Formula & Space group & Functional & Result & observed \\
\hline
Nb3Cl8 & P-3m1 & r²SCAN+rVV10 & computed minimum vertical gap between the valence and conduction bands 0.70 eV & - \\
monoclinic BaSrTiS$_4$ (barium strontium titanium sulfide) & P2$_1$/m & r²SCAN+rVV10 & computed minimum vertical gap between the valence and conduction bands 2.50 eV & - \\
orthorhombic Ca(VO)$_2$(PO$_4$)$_2$ & Fdd2 & r²SCAN+U & computed minimum vertical gap between the valence and conduction bands 1.69 eV & - \\
cubic Li$_2$PtH$_6$ (lithium platinum hydride) & Fm$\bar{3}$m & r²SCAN & computed minimum vertical gap between the valence and conduction bands 4.92 eV; computed band gap including spin-orbit coupling 3.28 eV & - \\
triclinic Na$_4$FeO$_4$ (sodium iron oxide) & P$\bar{1}$ & r²SCAN+U & computed minimum vertical gap between the valence and conduction bands 1.06 eV & - \\
MgSnN2 & Pna21 & r²SCAN & computed minimum vertical gap between the valence and conduction bands 1.58 eV; computed band gap including spin-orbit coupling 1.58 eV & MgSnN2 (alloy, Fm-3m): band gap 2.3 eV \\
monoclinic LuFe$_2$O$_4$ (lutetium iron oxide) & Pm & r²SCAN+U & computed minimum vertical gap between the valence and conduction bands 1.07 eV & LuFe2O4 (R-3m): optical gap 0.5 eV (roughly, the onset of charge transfer from Fe²⁺ to Fe³⁺, at an unstated temperature, from optical transmittance, on a single crystal) \\
Cu3NbSe3S & R3m & r²SCAN & computed minimum vertical gap between the valence and conduction bands 2.03 eV & - \\
AuF4 & Fdd2 & r²SCAN & computed minimum vertical gap between the valence and conduction bands 0.77 eV; computed band gap including spin-orbit coupling 0.58 eV & - \\
rhombohedral La$_6$IrO$_{12}$ (lanthanum iridium oxide) & R$\bar{3}$ & r²SCAN & computed minimum vertical gap between the valence and conduction bands 1.16 eV; computed band gap including spin-orbit coupling 0.97 eV & - \\
Nb2O5 & P21/m & r²SCAN+rVV10 & computed minimum vertical gap between the valence and conduction bands 3.27 eV & Nb2O5 (orthorhombic T-phase, Pbam): band gap 3.42 eV (powder, UV-vis spectroscopy) \\
IrSiS & P21/c & r²SCAN & computed minimum vertical gap between the valence and conduction bands 1.46 eV; computed band gap including spin-orbit coupling 1.21 eV & - \\